DFT results

| Compound | Space group | System | experiment | Theory | Remark | Band gap calculated with the PBEsol functional [eV] |
|---|---|---|---|---|---|---|
| RbNdBeO3 | P63/mmc | compare: mixture | - | DFT (PBEsol) | 4f levels left out | 2.77 |
| K₂CaY₂Se₅ | R3m | compare: mixture | - | DFT (PBEsol) | - | 1.13 |
| tetragonal RbCrF3 perovskite | I4/mcm | compare: mixture | - | DFT (PBEsol) | - | 1.02 |
| LiOCN | R3m | compare: mixture | - | DFT (PBEsol) | - | 4.69 |
| C15 CaNi2 | Fd-3m | compare: elements | band gap 0 eV (a metal, no gap) | DFT (PBEsol) | - | 0.00 |
| CsBrO4 | I41/amd | compare: mixture | - | DFT (PBEsol) | - | 3.32 |
| Ba₃Er₂O₆ | R3̄c | compare: mixture | - | DFT (PBEsol) | 4f levels left out | 3.47 |
| Sc₃TlB | Pm3̄m | compare: mixture | - | DFT (PBEsol) | - | 0.00 |
| YPtIn | P6̄2m | compare: mixture | band gap 0 eV (a metal, no gap) | DFT (PBEsol) | - | 0.00 |
| Heusler ScPt₂Al | - | compare: mixture | - | DFT (PBEsol) | - | 0.00 |
| NaNbO₃ | Pm3̄m | compare: structure | optical gap 3.29 eV (cubic, powder, polymerised gel synthesis, UV-visible absorption) | DFT (PBEsol) | - | 1.64 |
| LaWO₃N | Cc | compare: mixture | - | DFT (PBEsol) | - | 2.66 |